Simulation summary

compound, space group, system, theory, remark, result, observed
orthorhombic oxalonitrile, Pbca, at 1 GPa, HSE06+D3, -, wavenumber of the lowest-lying optical phonon at the Brillouin zone centre (negative if imaginary) 48.38 cm^-1, -
orthorhombic ordered Ga0.75Al0.25Sb, Pmm2, -, DFT-LDA, doubtful: it includes the strain energy of another functional's geometry, enthalpy of formation -0.12 eV per atom, -
orthorhombic MnAlF5, Immm, +1.6% biaxial strain in the (100) plane, DD-r2SCANH, -, calculated band gap 9.70 eV, -
V2ZnN, R-3m, on the lattice of Ti2ZnN, r2SCAN+D3(BJ)-ATM, -, calculated band gap 0.00 eV, -
rhombohedral Mg2Pt3As, R-3m, on the lattice of Mg2Ni3As, DFT (PBEsol), without LO-TO splitting, highest optical phonon frequency at Γ 448 cm^-1, -
monoclinic La3Lu3Bi2O6, Cm, -, r2SCAN+D3(BJ)-ATM, -, enthalpy of formation -3.00 eV per atom, -
tetragonal BaMg2Sb2, I4/mmm, -, PET-OMAD-S (machine-learned potential), -, Hill shear modulus 17.11 GPa; Young's modulus (Voigt–Reuss–Hill average) 44.19 GPa; second-order elastic constant C11 76.68 GPa; second-order elastic constant C12 14.23 GPa; second-order elastic constant C13 19.19 GPa; second-order elastic constant C33 59.59 GPa, -
tetragonal MgLa2InN, P4/mmm, -, SevenNet-l3i5 (machine-learned potential), -, volume 24.1 Å3/atom, -
orthorhombic InAl3P3As, Pmm2, -0.75% biaxial strain in the (001) plane, r2SCAN meta-GGA, -, static relative permittivity 10.3, -
triclinic Pb2HfZrO6, P1, -, HSE06 hybrid DFT, -, calculated band gap 3.72 eV, -
orthorhombic scandium monosilicate, Cmc21, -, HSE06 hybrid DFT, -, polycrystalline shear wave velocity 4.670 km/s; ΘD (elastic) 685.0 K, -
tetragonal CaTaGe, P4/nmm, -, optB88-vdW, -, density of states within about 0.2 eV of the Fermi energy 0.524 states/eV per atom, -
orthorhombic ScInZnSe3, Cmcm, -1% biaxial strain in the (010) plane, r2SCAN meta-GGA, without LO-TO splitting, highest optical phonon frequency at Γ 266 cm^-1, -
tetragonal Rh2CuInB, P4/mmm, -, DFT (PBEsol), -, density of states within about 0.2 eV of the Fermi energy 0.260 states/eV per atom; Hill shear modulus 70.01 GPa; Young's modulus (Voigt–Reuss–Hill average) 187.6 GPa; second-order elastic constant C11 388.4 GPa; second-order elastic constant C12 132.9 GPa; second-order elastic constant C13 99.84 GPa, -
hexagonal LaAgSb, P63/mmc, -, DFT-LDA, -, density of states within about 0.2 eV of the Fermi energy 0.780 states/eV per atom, -
elpasolite Cs2KCuF6, -, -0.8% biaxial strain in the (111) plane, MACE-MPA-0 (machine-learned potential), without LO-TO splitting, highest optical phonon frequency at Γ 451 cm^-1, -
orthorhombic FeCoB2, Imm2, -, HSE06 hybrid DFT, "doubtful: a missing or small moment may come from starting with too little spin, or none", enthalpy of formation 0.27 eV per atom, -
cubic MgRuCuSn, F-43m, -, HSE06 hybrid DFT, without LO-TO splitting, highest optical phonon frequency at Γ 274 cm^-1, -
trigonal Ga2Al4N3As3, P3m1, -, DFT (PBEsol), -, density of states within about 0.4 eV of the Fermi energy 0.106 states/eV per atom, -
trigonal CAS2, P-3, -, MACE-MPA-0 (machine-learned potential), -, bulk modulus B 94 GPa, "CaAl2Si2O8 (anorthite, P-1): bulk modulus 84.2 GPa (298 K, adiabatic, Voigt-Reuss-Hill average)"
Zr2TiS5Se, Cm, -, vdW-DF-cx, doubtful: it includes the strain energy of another functional's geometry, enthalpy of formation -1.67 eV per atom, -
tetragonal Ag2SbAlS4, I-4, -, PET-OMat-S (machine-learned potential), without LO-TO splitting, highest optical phonon frequency at Γ 384 cm^-1, -
V2Pd, P4/nmm, -, PET-OMAD-S (machine-learned potential), without LO-TO splitting, highest optical phonon frequency at Γ 315 cm^-1, -
tetragonal BaNi2P2, I4/mmm, at 3 GPa, CHGNet 0.3.0 (machine-learned potential), -, volume 17.8 Å3/atom, -
hexagonal GaBNAs, P-6m2, at 1.5 GPa, rev-vdW-DF2, -, volume 15.4 Å3/atom, -
monoclinic Ni3NCl2I, Pm, -, TASK, -, density of states within about 0.2 eV of the Fermi energy 0.586 states/eV per atom; spin polarization near EF -35.07 %; maximum site-projected spin moment 1.281 μ_B, -
cubic PtAu3Al8, Pm-3m, -, DFT (PBEsol), -, Hill shear modulus 39.71 GPa; Young's modulus (Voigt–Reuss–Hill average) 107.2 GPa; VRH Poisson's ratio 0.350; polycrystalline longitudinal elastic wave velocity vl 4.703 km/s; polycrystalline shear wave velocity 2.260 km/s; ΘD (elastic) 289.6 K, -
tetragonal CdPd5As, P4/mmm, -, DFT (PBEsol), -, density of states within about 0.2 eV of the Fermi energy 0.368 states/eV per atom, -
rhombohedral ZnHfO3, R-3, -, HSE06 hybrid DFT, -, calculated Eg^dir 6.007 eV, -
gamma-TiCu, P4/nmm, -1.2% biaxial strain in the (100) plane, r2SCAN meta-GGA, -, wavenumber of the lowest-lying optical phonon at the Brillouin zone centre (negative if imaginary) 179.9 cm^-1, -
delafossite LaCuO2, R-3m, -1.2% biaxial strain in the (0001) plane, r2SCAN meta-GGA, -, volume 17.8 Å3/atom, unstrained LaCuO2 (R-3m): volume 18.10 Å³/atom (diffraction)
chalcopyrite AgTlSe2, I-42d, "-2.25% biaxial strain in the (100) plane, other dimensions held", PET-OMAD-S (machine-learned potential), -, E_strained − E_unstrained 9.706 meV atom⁻¹; average in-plane stress (tensile positive) -2.552 GPa, -